At the HSE06 level, Mn5O8 (space group R-3m, #166) shows a highest spin magnetic moment among all atomic sites of 4.431 μB. Measurements on Mn5O8 (C2/m) find an ordered moment of 3.8 μB (for Mn, 9 K, neutron powder diffraction).